{"formula": "tetragonal MgZn4S5", "sg": "#82", "xc": "r2SCAN+D4", "remark": "doubtful: it includes the strain energy of another functional's geometry", "formation enthalpy [eV per atom]": -1.16}
{"formula": "monoclinic GaAl3O6", "sg": "#6", "xc": "PBE0@PBE", "calculated band gap E_g [eV]": 5.48, "observed": "GaAl3O6 (alloy, R-3c): band gap 7.88 eV (film, XPS energy-loss onset)"}
{"formula": "Mg2Zn3O5", "sg": "R3m", "xc": "DFT (PBEsol)", "mean atomic volume [Å³ per atom]": 11.9}
{"formula": "Na8VBi4", "sg": "Fd-3m", "xc": "DFT (PBE)", "net spin moment [μB per atom]": 0.08}
{"formula": "trigonal RuPtNiSi6", "sg": "#156", "xc": "DFT-LDA", "formation enthalpy [eV per atom]": -0.45}
{"formula": "orthorhombic FeCoPtNi", "sg": "#47", "case": "(001) in-plane biaxial strain of +2%, no out-of-plane cell relaxation", "xc": "DFT (PBE)", "calculated band gap E_g [eV]": 0.00}
{"formula": "cubic Mo3Al", "sg": "#225", "xc": "SevenNet-l3i5 (machine-learned potential)", "compression modulus [GPa]": 224}
{"formula": "trigonal Au2ZnSiH8", "sg": "#156", "xc": "DFT-LDA", "remark": "doubtful", "density of electronic states g(E) within roughly 0.4 eV on either side of the Fermi level [states/eV per atom]": 0.137}
{"formula": "tetragonal Cu2CoSnS4", "sg": "#121", "xc": "DFT-LDA", "net spin moment [μB per atom]": 0.19}
{"formula": "tetragonal CaPt2P2", "sg": "#139", "xc": "PET-OMat-S (machine-learned potential)", "remark": "without LO-TO splitting", "maximum zone-center phonon frequency (no LO-TO splitting) [1/cm]": 326}
{"formula": "tetragonal LiAgIn2Te4", "sg": "#82", "xc": "DFT (PBE)", "formation enthalpy [eV per atom]": -0.47}
{"formula": "Ti4CoAl7", "sg": "Imm2", "case": "-4.5% biaxial strain in the (001) plane", "xc": "DFT (PBE)", "first-shell Ti bond distance (max.) [Å]": 3.012, "(001) out-of-plane strain [%]": 2.889}